Simulation summary

| compound | symmetry | case | method | computed smallest direct gap [eV] | observed |
|---|---|---|---|---|---|
| AgAlS2 | R-3m | +2% biaxial strain in the (0001) plane, other dimensions held | WC | 2.077 | unstrained AgAlS2 (I-42d): band gap 3.13 eV (single crystal, room-temperature gap) |